Simulation summary

PBEsol run on silver gallium telluride (AgGaTe2) (space group P-4m2) finished: B0 = 49 GPa; vs experimental value: AgGaTe2 (I-42d): bulk modulus = 41.21 GPa (powder)
GAM run on Rb5AgO2Te (space group P4/mmm) finished: c44 = 0.38 GPa, highest Γ-point phonon frequency of the simulation cell = 457.4 cm^-1, νH = 0.406, polycrystalline longitudinal sound velocity = 2.587 km/s, transverse elastic wave velocity in the polycrystal = 1.031 km/s, elastic Debye temperature θD = 104.9 K
r²SCAN run on Ag2H5Na3 (space group C2/m) (remark: doubtful: two programs disagree under PBEsol) finished: volume = 16.7 Å3/atom
HSEsol run on In2NiPd (space group P4/mmm), +6.75% shear strain between [001] and [100] (remark: without LO-TO splitting) finished: ω_max(Γ) = 218 cm^-1
PBEsol run on ordered Sn0.25Si0.75 (space group P-3m1), on the lattice of GeSi3 finished: mean NN distance = 2.322 Å, avg. NN distance at the Sn site (4 neighbors) = 2.453 Å
r²SCAN run on OPScSe2Te (space group P1), on the lattice of AlPOTeSe2 finished: calculated band gap = 1.08 eV
LDA run on iron diantimonide (FeSb2) (space group I4/mcm) finished: net magnetic moment μ = 0.73 Bohr magnetons per atom
PBEsol run on HfO8SiSn2 (space group Cmm2) finished: calculated minimum direct band gap = 1.980 eV
r²SCAN+D3(BJ)-ATM run on Cd4S2SeTe (space group P-4m2) finished: me* = 0.12 mₑ
PBEsol run on Al5Ga2P7 (space group R3m) finished: c13 = 45.30 GPa, c33 = 168.5 GPa, c44 = 41.93 GPa, νH = 0.267, empirically predicted hardness HV = 7.188 GPa, polycrystalline longitudinal sound velocity = 7.237 km/s
HISS+SOC run on Al3As8GaIn4 (space group I-4m2), on the lattice of In4GaAl3Sb8 (remark: doubtful: the gap is so narrow that the bands may be crossed or inverted) finished: calculated band gap = 0.12 eV
MS1 run on Co3Ti2 (space group I4/mmm), on the lattice of Fe2Co3 finished: net magnetic moment μ = 0.47 Bohr magnetons per atom